## Re2VS4Se2 [P3m1]
r2SCAN+D3(BJ) results
N(E) within ~0.2 eV of E_F: 0.534 states/eV per atom
spin polarization ratio near the Fermi energy: 19.32 %
largest local spin magnetic moment μ_spin: 1.002 Bohr magnetons

## Cs2SnBr4I2 [I4/mmm]
BLYP results
calculated bandgap: 0.5 eV
experimental value: Cs2SnBr4I2 (alloy, Fm-3m): optical gap = 1.63 eV (film, UV-vis-NIR absorption edge)

## ordered HgS0.5Te0.5 [Pmc2_1], keeping the Pb2STe lattice
PBEsol results
mean nearest-neighbour distance: 2.553 Å
average distance from the Hg site to the atoms in its nearest-neighbour shell: 3.169 Å

## ordered Ti0.5Zr0.5O2 [C2/m], -3% strain applied along the [001] axis
PBEsol results
remark: doubtful
electron band mass: 3.85 mₑ

## Ta3Zr2CN4 [P3m1]
HSE12s results
N(E) within ~0.2 eV of E_F: 0.429 states/eV per atom

## magnesium silver tin telluride (MgAg2SnTe4) [Ama2]
SCAN results
remark: doubtful: it includes the strain energy of another functional's geometry
ΔE_f: -0.3 eV/atom

## Hg-Ag compound Hg4Ag [I4/m]
HSE06 results
remark: doubtful: it includes the strain energy of another functional's geometry
ΔE_f: 0.1 eV/atom

## Sn2VS4Te2 [Cm]
r2SCAN+D3(BJ) results
N(E) within ~0.2 eV of E_F: 0.307 states/eV per atom

## magnesium zinc mercury arsenide (Mg4ZnHgAs4) [P3m1]
LDA results
589 nm reflectivity: 45.06 %
optical constant n at 589 nm: 4.554
imaginary part of the refractive index at 589 nm: 1.520
optical constant n at 193 nm: 0.885
imaginary part of the refractive index at 193 nm: 2.413

## Y-Ni-Zn compound Y2NiZn3 [Pmm2]
MACE-MPA-0 (machine-learned potential) results
ΔE_f: -0.4 eV/atom

## Cs2CaMn2Te4 [C2/m], +1.6% biaxial strain in the (010) plane
PBEsol results
net magnetization: 0.0 μ_B/atom

## Ta-Cu-Al compound TaCu2Al5 [I4/mmm], at 6 GPa
EAM (force field) results
arithmetic mean of the Voigt and Reuss shear moduli: 34.06 GPa
Hill-averaged Young's modulus: 93.68 GPa
elastic tensor component C11: 145.7 GPa
elastic tensor component C12: 121.0 GPa
elastic tensor component C13: 114.5 GPa
elastic tensor component C33: 135.8 GPa

## Mn3FeCo4 [P4/mmm]
PET-OMat-S (machine-learned potential) results
elastic tensor component C44: 116.0 GPa
Poisson's ratio (Voigt–Reuss–Hill average): 0.260
longitudinal sound speed in the polycrystalline material: 5.933 km s⁻¹
S-wave velocity of the polycrystalline material: 3.378 km s⁻¹
Debye temperature from elastic constants: 493.1 K

## scheelite-type HfGeO4, [110], [001] shear strain component = +6.75%
HSE06+BSE results
E_b (lowest direct exciton): 0.462 eV
energy of the lowest optically active exciton: 5.871 eV
BSE refractive index at 589 nm: 2.108

## LuBi3Mo4N12 [C2]
r2SCAN results
atomic volume: 16 Å3/atom

## Ru-Sn-Pb compound RuSnPb [Ima2]
r2SCAN results
remark: doubtful: it includes the strain energy of another functional's geometry
ΔE_f: 0.1 eV/atom

## pyrochlore Bi2Sn2O7, (110) in-plane biaxial strain of -1%
PET-OMAD-S (machine-learned potential) results
atomic volume: 13 Å3/atom

## corundum-type In2O3 [R-3c], [1-100], [11-20] shear strain component = +4.5%
r2SCAN results
electron band mass: 0.19 mₑ
experimental value: unstrained In2O3 (cubic, Ia-3): electron mass = 0.3 m_e

## Y3PdNiCuSi3 [P-6], (0001) in-plane biaxial strain of +2.4%
PBEsol results
N(E) within ~0.2 eV of E_F: 0.329 states/eV per atom
E_strained − E_unstrained: 9.273 meV atom⁻¹
mean in-plane stress (negative in compression): 3.587 GPa

## Ni-Au compound Ni7Au2 [P-31m]
PBEsol+DMFT results
highest long-lived on-site d-electron moment in the paramagnetic (PM) phase: 0.386 Bohr magnetons
largest instantaneous d-shell moment m_inst: 1.034 Bohr magnetons
QP mass enhancement: 2.604

## tantalum tungsten titanium carbide (TaWTi2C4) [C2/m]
PBEsol+DMFT results
highest long-lived on-site d-electron moment in the paramagnetic (PM) phase: 0.043 Bohr magnetons
largest instantaneous d-shell moment m_inst: 1.507 Bohr magnetons
QP mass enhancement: 1.029

## Sr3PtAl2InGe2 [Amm2]
LDA results
remark: doubtful: it includes the strain energy of another functional's geometry
ΔE_f: -0.7 eV/atom

## CdCu2I4 [I-42m]
LDA results
calculated smallest valence-to-conduction band gap at the same k-point: 1.289 eV

## Pb3Zn2S4Se [R3m]
SCAN results
remark: doubtful: it includes the strain energy of another functional's geometry
ΔE_f: -0.5 eV/atom